With HISS, we obtain for CdCu₂SiS₂Se₂ (#42) a computed band gap of 2.39 eV.

With HSE06, we obtain for molybdenum diarsenide(110) surface (#12) (film thickness 9.1 Å) a computed band gap of 0.00 eV. Measurements on bulk MoAs2 (C2/m) find a band gap of 0 eV (a metal, no gap).

Calculations on Li2BrI (Cm) with GW (G0W0 from PBE) yield a computed band gap of 6.13 eV.

With HISS+SOC, we obtain for Zn₂NBr(100) surface (#33) (film thickness 15.5 Å) a computed band gap of 3.32 eV. Experimentally, bulk Zn2NBr (Pna21) has a band gap of 3.28 eV.

With HSE06, we obtain for ScAuSn (P-62m) a computed band gap of 0.00 eV.

With rSCAN, we obtain for quicklime a computed band gap of 4.20 eV. In the lab, CaO (Fm-3m) shows a band gap of 7.09 eV (rock-salt).

With HSE06, we obtain for InMgCa₃ (#63) a computed band gap of 0.00 eV.

With HSE12s, we obtain for Pd₃Pt₄Sb(100) surface (#139) (film thickness 4.0 Å) a computed band gap of 0.00 eV.

With PBEsol, we obtain for WNb₂HfN₄ (#187) a computed band gap of 0.00 eV.

With HISS+SOC, we obtain for NiBaGe (#62) a computed band gap of 0.00 eV.

With HSE06, we obtain for the (100) surface of Au3InSb2 (I4/mmm) (4.0 Å film) a computed band gap of 0.00 eV.

With HSE06, we obtain for AlPd₄YMg₂(101̄0) surface (#166) (film thickness 5.2 Å) a computed band gap of 0.00 eV.

With HSE06, we obtain for a (100) film of TiHf₂Mg₃N₆ (about 13 Å thick, orientation given in the ordered crystal's axes, with zinc in place of the outermost magnesium) a computed band gap of 1.86 eV.

With HSE06+D3(BJ), we obtain for a sheet of SnW₄S₁₀ (#8) (1L) a computed band gap of 0.27 eV.

With HSE06, we obtain for Ga₅Rh₆Sc(010) surface (#65) (film thickness 12.8 Å) a computed band gap of 0.00 eV.

With PBEsol+DMFT, we obtain for NiMgO₃(001) surface (#62) (film thickness 7.3 Å) a computed band gap of 0.00 eV.

Calculations on Sc₆AsP₂Sb₃ (#12) with HSEsol+SOC yield a computed band gap of 0.00 eV.

Calculations on GaHf₅(010) surface (#65) (film thickness 13.1 Å) with LDA yield a computed band gap of 0.00 eV.

Calculations on Ca6AuZn5 (Cmmm) with PBEsol yield a computed band gap of 0.00 eV.

With HSE06, we obtain for Ni₅Pd(101̄0) surface (#189) (film thickness 11.3 Å) a computed band gap of 0.00 eV.

With HSE06, we obtain for LaY5PSb5 (Cm) a computed band gap of 0.00 eV.

Calculations on Mg₄Ca₃(101̄0) surface (#176) (film thickness 8.1 Å) with LDA yield a computed band gap of 0.00 eV.

With sX-LDA, we obtain for a sheet of HfNAt (Pmmn) (2 layers) a computed band gap of 1.56 eV.

With HSE12, we obtain for BiSrO₂Br(010) surface (#11) (film thickness 6.4 Å) (remark: doubtful: the cell's symmetry or starting geometry may have kept it from a lower structure) a computed band gap of 4.60 eV.

Calculations on IrFe₅(100) surface (#65) (film thickness 6.1 Å) with HISS yield a computed band gap of 0.00 eV.

Calculations on Pd₂CoGeSb₇ (#1) with PBEsol yield a computed band gap of 0.00 eV.

Calculations on Ir₂Ti (#227) with LDA yield a computed band gap of 0.00 eV.

Calculations on PbZnCu₂Te₄ (#42) with HSE06 yield a computed band gap of 0.00 eV.

Calculations on a (10-10) film of GaRhLa (about 12 Å thick, orientation given in the ordered crystal's axes, with yttrium in place of the outermost lanthanum) with r2SCAN yield a computed band gap of 0.00 eV.

Calculations on a (110) film of Al₂AuSc₃ (ca. 10 Å thick, outermost aluminum exchanged for zinc) with r2SCAN yield a computed band gap of 0.00 eV.

With LDA, we obtain for scheelite zirconium germanate(101) surface (film thickness 8.8 Å) a computed band gap of 3.24 eV.

Calculations on GaIn₃Se₄Te₄ (#1) with HSE06 yield a computed band gap of 1.36 eV.